[PET-OMat-S (machine-learned potential)] Al3Ga3N4As2 in Cm (remark: without LO-TO splitting): ω_max(Γ) = 589 cm^-1
[MACE-MPA-0 (machine-learned potential)] SnGeTe2 in R-3m, (0001)-plane biaxial strain: +2.4% (remark: without LO-TO splitting): ω_max(Γ) = 134 cm^-1
[PET-OMAD-S (machine-learned potential)] HfPdSiP in P4/nmm (remark: without LO-TO splitting): ω_max(Γ) = 298 cm^-1
[SevenNet-l3i5 (machine-learned potential)] Sn4Ag in P-6m2 (remark: without LO-TO splitting): ω_max(Γ) = 118 cm^-1
[GGA-PBEsol] InAlN2 in Cm (remark: without LO-TO splitting): ω_max(Γ) = 741 cm^-1
[GFN1-xTB (tight binding)] zinc-blende SiGe (remark: without LO-TO splitting): ω_max(Γ) = 332 cm^-1 [experimental value: Si0.5Ge0.5 (diamond-type random alloy, Fd-3m): highest zone-centre phonon 490 cm⁻¹ (film, 300 K, Raman scattering)]
[GGA-PBE] CaBe3O4 in I-42m (remark: without LO-TO splitting): ω_max(Γ) = 705 cm^-1
[GGA-PBEsol] WNi in P4/mmm, +1.6% biaxial strain in the (001) plane, other dimensions held (remark: without LO-TO splitting): ω_max(Γ) = 204 cm^-1
[PET-MAD-S 1.6 (machine-learned potential)] GaScN2 in P4/mmm (remark: without LO-TO splitting): ω_max(Γ) = 575 cm^-1
[GGA-PBEsol] ZnMgSSe in P3m1, +1.6% [0001] uniaxial strain (remark: without LO-TO splitting): ω_max(Γ) = 349 cm^-1
[PET-OMat-S+D3(BJ) (machine-learned potential)] LaF3 in P-3m1, under 12 GPa pressure (remark: without LO-TO splitting): ω_max(Γ) = 474 cm^-1
[SevenNet-l3i5 (machine-learned potential)] TiHf3O8 in I-42m (remark: without LO-TO splitting): ω_max(Γ) = 717 cm^-1
[BLYP] AlN in F-43m (remark: without LO-TO splitting): ω_max(Γ) = 617 cm^-1 [experimental value: AlN (F-43m): highest zone-centre phonon 646 cm⁻¹ (film, infrared spectroscopic ellipsometry)]
[LDA] Li2TiMoO6 in R-3 (remark: without LO-TO splitting): ω_max(Γ) = 886 cm^-1
[SevenNet-0 (machine-learned potential)] ZrHfSr2O6 in P4mm (remark: without LO-TO splitting): ω_max(Γ) = 808 cm^-1
[GFN1-xTB (tight binding)] SnSi5Ge6 in Pm (remark: without LO-TO splitting): ω_max(Γ) = 344 cm^-1
[SevenNet-0 (machine-learned potential)] CsCl-type LiMg (remark: without LO-TO splitting): ω_max(Γ) = 284 cm^-1
[SevenNet-0 (machine-learned potential)] double perovskite InAgCs2Br6 in Fm-3m (remark: without LO-TO splitting): ω_max(Γ) = 156 cm^-1
[PET-OMat-S (machine-learned potential)] HfLiKN2 in P-4m2 (remark: without LO-TO splitting): ω_max(Γ) = 600 cm^-1
[r2SCAN+rVV10] CuSe in P4/nmm, +1.6% uniaxial deformation along [110], cell otherwise fixed (remark: without LO-TO splitting): ω_max(Γ) = 234 cm^-1 [experimental value: unstrained CuSe (hexagonal CuSe, P63/mmc): highest zone-centre phonon 262 cm⁻¹ (powder, micro-Raman spectroscopy)]
[MS2] CdTe (remark: without LO-TO splitting): ω_max(Γ) = 138 cm^-1 [experimental value: highest zone-centre phonon 141 cm⁻¹ (Raman scattering)]
[GGA-PBEsol] Ti2SiGe in C2/m, (001)-plane biaxial strain: +1% (remark: without LO-TO splitting): ω_max(Γ) = 343 cm^-1
[PET-MAD-S 1.6 (machine-learned potential)] In2AsAlN4 in I-42m (remark: without LO-TO splitting): ω_max(Γ) = 642 cm^-1
[SevenNet-0 (machine-learned potential)] InScO3 in C2/m (remark: without LO-TO splitting): ω_max(Γ) = 621 cm^-1